Simulation summary

Within PBE+D3, AgBiSe2 in P3m1 (lattice parameters set to AuBiSe2 values) is found to have a density of states within about 0.2 eV of the Fermi energy of 0.145 states/eV per atom.

Within DFT (PBEsol), cubic perovskite CaNbO3 in Pm-3m is found to have an E_f of -2.83 eV per atom.

Within DFT (PBEsol), Cd2Li2NSb in R3m is found to have a density of states within about 0.2 eV of the Fermi energy of 0.202 states/eV per atom.

Cu5Ni3 in P2/m (+0.75% biaxial strain parallel to (010)) was studied in DFT (PBE), where its E_strained − E_unstrained equals 0.915 meV atom⁻¹ and its average in-plane normal stress (+ tensile, − compressive) equals 1.944 GPa.

Within DFT (PBE), HfMo2V in P2/m is found to have a density of states within about 0.2 eV of the Fermi energy of 1.147 states/eV per atom and an average Fermi velocity of 3.771 10⁵ m/s.

Within r2SCAN meta-GGA, CuNi in P-6m2 is found to have an average Fermi velocity of 3.700 10⁵ m/s.

B2 MnNi in Pm-3m was studied in DFT (PBEsol), where its net magnetic moment μ equals 0.00 μ_B/atom.

Within PW91, Fe2Ni3Pd2Ru in Pmm2 (-0.75% biaxial strain parallel to (010)) is found to have a density of states within about 0.2 eV of the Fermi energy of 0.947 states/eV per atom, a degree of spin polarisation around EF of -13.65 % and a highest spin moment of any atom of 3.080 μB.

ordered HgSe0.5Te0.5 in R-3m was studied in DFT (PBE), where its D_calc equals 9.457 g/cc, its average nearest-neighbor distance equals 2.961 Å, its unit-cell parameter a equals 4.216 Å, its c lattice constant equals 20.79 Å and its Hg-site bond length averaged over the 6 nearest neighbours equals 2.989 Å.

AlSb in F-43m was studied in GW (G0W0@LDA), where its calculated band gap Eg equals 1.62 eV. Measurements on it find a band gap of 1.6 eV (sphalerite, 298 K).

Within DFT (PBE), BiF6Li in R-3 (remark: doubtful) is found to have a mean atomic volume of 14.8 Å³ per atom. As measured, it has a volume of 13.55 Å³/atom (diffraction).

Al5N6Y in P-3m1 (pressurized to 4 GPa) was studied in r2SCAN meta-GGA, where its ΔV/V0 equals -1.563 %.

Hf2TiSiO8 in I-4m2 (+1.2% uniaxial strain along [110]) was studied in optB88-vdW, where its mean atomic volume equals 11.5 Å³ per atom.

Rh2NiCu2Al5 in C2/m was studied in DFT (PBE), where its density of states within about 0.2 eV of the Fermi energy equals 0.310 states/eV per atom.

Within DFT (PBEsol), trigonal FOY (+1.2% biaxial strain parallel to (0001)) is found to have a mean atomic volume of 12.9 Å³ per atom. Experiment gives unstrained FOY (R-3m) a volume of 13.10 Å³/atom (diffraction).

Within LAK, Li2NbO6Ta in R3 (+0.8% biaxial strain parallel to (0001)) is found to have a mean atomic volume of 11.0 Å³ per atom.

CrNbN2 in P4/mmm (spins ferromagnetic) was studied in DFT-LDA, where its calculated band gap Eg equals 0.00 eV.

Ag2InSn in P3m1 ((0001) in-plane biaxial strain of +2%, no out-of-plane cell relaxation) was studied in RPBE (remark: doubtful), where its density of states within about 0.2 eV of the Fermi energy equals 0.331 states/eV per atom.

Within Tersoff (force field), ordered Si0.5Ge0.5 in P-3m1 (remark: without LO-TO splitting) is found to have a maximum zone-center phonon frequency (no LO-TO splitting) of 506 1/cm. In experiments on Si0.5Ge0.5 (diamond-type random alloy, Fd-3m), the highest zone-centre phonon is 490 cm⁻¹ (film, 300 K, Raman scattering).

Within PET-OMat-S+D3(BJ) (machine-learned potential), Ga3InSe3Te in P3m1 (remark: without LO-TO splitting) is found to have a maximum zone-center phonon frequency (no LO-TO splitting) of 287 1/cm.

Co2NiRuSi4 in R-3m was studied in DFT (PBE), where its mean atomic volume equals 11.4 Å³ per atom.

α-Al2O3 was studied in GW (G0W0@PBE), where its calculated band gap Eg equals 8.84 eV. Experiment gives it a band gap of 8.8 eV.

FeSe in P63/mmc (lattice parameters set to MnSe values) was studied in HSE06 hybrid DFT, where its highest spin moment of any atom equals 3.515 μB.

Within DFT (PBE), wurtzite GaSb (lattice parameters set to AlSb values) is found to have a bulk modulus B0 of 43 GPa. Experiment gives unstrained GaSb (F-43m) a bulk modulus of 57 GPa.

NaLaSn2O6 in Pmm2 was studied in MACE-MPA-0 (machine-learned potential) (remark: without LO-TO splitting), where its maximum zone-center phonon frequency (no LO-TO splitting) equals 725 1/cm.

AlGa2N3 in Imm2 (+0.5% biaxial strain in the (001) plane) was studied in PET-OMat-S (machine-learned potential), where its E_strained − E_unstrained equals 0.479 meV atom⁻¹ and its average in-plane normal stress (+ tensile, − compressive) equals 1.335 GPa.

KLiNb2O6 in R3 was studied in MACE-MPA-0+D3(BJ) (machine-learned potential) (remark: doubtful: it relaxed to a cell whose proportions differ from the given one's by over 8%), where its mean atomic volume equals 14.4 Å³ per atom.

AuO3Sc in C2/c was studied in DFT (PBE), where its E_f equals -1.74 eV per atom.

Ni5Sc in P6/mmm (uniaxial [0001] strain of -2.4%) was studied in DFT (PBE), where its net magnetic moment μ equals 0.25 μ_B/atom.

SrPdGa3 in Cmcm (+3% uniaxial strain along [100], other dimensions held) was studied in SevenNet-l3i5 (machine-learned potential) (remark: doubtful: it relaxed to a cell whose proportions differ from the given one's by over 8%), where its E_strained − E_unstrained equals 3.654 meV atom⁻¹ and its uniaxial stress σ (positive in tension) equals 1.787 GPa.

Within DFT (PBE), Ta3Ga2 in P4/mbm (+2% biaxial strain in the (110) plane, other dimensions held) is found to have an average nearest-neighbor distance of 2.606 Å, a minimum first-shell distance around Ta of 2.643 Å and a maximum distance from Ta to its first-shell neighbors of 2.795 Å.

Ba2CoO6Ta in P4/mmm was studied in DFT-LDA, where its mean atomic volume equals 12.5 Å³ per atom.